Calculated properties

| Compound | Space group | Functional | Remark | Result | experiment |
|---|---|---|---|---|---|
| inverse spinel magnesium indium oxide | Imma, no. 74 | HSE06 | - | theoretical minimum direct band gap 3.01 eV; crystallographic density Dx 6.04 g/cm³; formation energy with respect to competing phases 23 meV/atom | - |
| rhombohedral tricalcium silicate | - | HSE06 | - | theoretical minimum direct band gap 4.83 eV | - |
| Ca2NbNdO6 | Pc, no. 7 | HSE06 | 4f levels left out | theoretical minimum direct band gap 5.38 eV; bandgap calculated with spin–orbit coupling (SOC) 5.25 eV | - |
| tantala | Pmmn, no. 59 | HSE06 | - | theoretical minimum direct band gap 4.52 eV; bandgap calculated with spin–orbit coupling (SOC) 3.85 eV | Ta2O5 (Amm2): band gap 4.0 eV (powder, diffuse reflectance); Ta2O5 (phase not stated): band gap 3.9 eV |
| melilite-type strontium magnesium disilicate | - | HSE06 | - | theoretical minimum direct band gap 6.62 eV | - |
| Mg2Te3O8 | C2/c | HSE06 | - | theoretical minimum direct band gap 4.96 eV; bandgap calculated with spin–orbit coupling (SOC) 4.90 eV; crystallographic density Dx 4.84 g/cm³; formation energy with respect to competing phases -28 meV/atom | - |
| B6La4O15 | C2/c, no. 15 | LDA | - | theoretical minimum direct band gap 4.85 eV | - |
| Ge2O5Rb2 | C2/c, no. 15 | HSE06 | - | theoretical minimum direct band gap 4.74 eV; crystallographic density Dx 3.74 g/cm³; formation energy with respect to competing phases 14 meV/atom | - |
| Ge3TeSe2 | P3m1 | HSE06 | - | theoretical minimum direct band gap 0.82 eV; bandgap calculated with spin–orbit coupling (SOC) 0.57 eV | - |
| Ag2P2Si | I-42d, no. 122 | HSE06 | - | theoretical minimum direct band gap 0.70 eV; bandgap calculated with spin–orbit coupling (SOC) 0.70 eV; crystallographic density Dx 5.52 g/cm³; formation energy with respect to competing phases -33 meV/atom | - |
| O6Sc3Y | P2_1/m, no. 11 | SCAN | - | theoretical minimum direct band gap 3.18 eV | - |
| BPSi2 | I-42d, no. 122 | r2SCAN | - | theoretical minimum direct band gap 0.55 eV | - |
| orthorhombic lanthanum scandate | Pnma, no. 62 | HSE06 | - | theoretical minimum direct band gap 5.86 eV; bandgap calculated with spin–orbit coupling (SOC) 5.84 eV | band gap 6.0 eV (onset of optical conductivity) |
| barium hexaselenohypodiphosphate | P2_1/c, no. 14 | HSE06 | - | theoretical minimum direct band gap 3.22 eV; bandgap calculated with spin–orbit coupling (SOC) 3.15 eV | - |
| monoclinic lithium manganese(III) oxide | C2/m, no. 12 | HSE06 | - | theoretical minimum direct band gap 3.73 eV | - |
| CdGa4P4S | Cm, no. 8 | HSE06+D3 | - | theoretical minimum direct band gap 2.68 eV; bandgap calculated with spin–orbit coupling (SOC) 2.47 eV; crystallographic density Dx 4.43 g/cm³; formation energy with respect to competing phases 34 meV/atom | - |